First-principles data

crystal  symmetry  case  functional  remark  energy of formation [eV per atom]  experiment
HfTiSiGe  Pmma  2 + 2 superlattice  PBEsol  -  -0.53  -
Ge2NbSiC2Sn2  P3m1  1 + 1 superlattice  PET-MAD-S 1.6 (machine-learned potential)  -  0.50  -
LaLuY₂O₆  P3m1  1 + 1 superlattice  PBEsol  doubtful: it includes the strain energy of another functional's geometry  -3.64  -
NbMoSe₂S₂  P3m1  4 + 4 superlattice  PBE+D3(BJ)  -  -0.90  -
FeCoPdNi  Pmmm  -  revTPSS  doubtful: it includes the strain energy of another functional's geometry  -0.03  -
Ti₂PdPtGeSi  Pmm2  1 + 1 superlattice  LDA  -  -0.81  -
cubic CsCdBr₃  -  -  r²SCAN  -  -1.58  CsCdBr3 (P63/mmc): formation enthalpy = -743 kJ/mol, or -1.54 eV/atom (powder, 298.1 K, solution calorimetry)
NbSb2  C2/m  -  PBEsol  -  -0.33  -
In₂GaAs₂Sb  P3m1  -  PBE  doubtful: it includes the strain energy of another functional's geometry  -0.17  -
ZrTiMo₂N₄  Pmm2  1 + 1 superlattice  PET-MAD-S 1.6 (machine-learned potential)  -  -1.10  -
Li₂TaNbO₆  R3  -  r²SCAN  doubtful: it includes the strain energy of another functional's geometry  -2.84  -
Hg₂PbGeO₆  R-3  1 + 1 superlattice  r²SCAN  doubtful: it includes the strain energy of another functional's geometry  -0.94  -
TiSeTe  -  ultrathin sheet  SevenNet-0 (machine-learned potential)  doubtful: it includes the strain energy of another functional's geometry  -0.96  -
W₂HfTiO₈  Pmmm  1 + 1 superlattice  r²SCAN  doubtful: it includes the strain energy of another functional's geometry  -2.67  -
CsSnClIBr  P4/mmm  2 + 2 superlattice  MS2  doubtful: it includes the strain energy of another functional's geometry  -1.30  -
SnMgSi₂N₄  Cm  -  PET-OMAD-S (machine-learned potential)  -  -0.80  -
cubic perovskite CsPbBr₃  -  -  PBEsol  -  -1.42  -
CsSnBrI2 perovskite  P4/mmm  -  PBEsol  -  -1.20  -
YAl₂N₃  P-3m1  -  PET-OMAD-S (machine-learned potential)  -  -1.33  -
NiAgCu2  P4/mmm  -  LDA  doubtful: it includes the strain energy of another functional's geometry  0.17  -
Hf2AlAsTe2  P-4m2  -  PBE  -  -0.71  -
Mo₂W₂S₄Se₃Te  Pm  1 + 1 superlattice  rev-vdW-DF2  -  -0.75  -
MnFeNi  I4mm  -  PBEsol  doubtful  0.01  -
antiperovskite ZnCCo₃  -  -  PBE  -  -0.04  -
PdAuSn₄Bi₄  C2  1 + 1 superlattice  r²SCAN  -  -0.01  -
TiRuPtCu  Pmmm  -  PBEsol  -  -0.49  -
SnPbSSe  P3m1  4 + 4 superlattice  vdW-DF-cx  doubtful: it includes the strain energy of another functional's geometry  -0.55  -
Na₂Sb₂S₃Se  Imm2  -  PET-OMAD-S (machine-learned potential)  -  -0.65  -
vacancy-ordered double perovskite Cs₂WCl₆  -  -  PBE  -  -1.40  formation enthalpy = -1446 kJ/mol (298 K, combustion calorimetry)
Hf₂GeSiO₈  I-4  -  PBEsol  doubtful: it includes the strain energy of another functional's geometry  -2.99  -
BaSrTaSnO₆  P4mm  1 + 1 superlattice  MACE-MPA-0 (machine-learned potential)  -  -2.70  -
HfSeTe  -  sheet  PBE+rVV10L  doubtful: it includes the strain energy of another functional's geometry  -0.99  -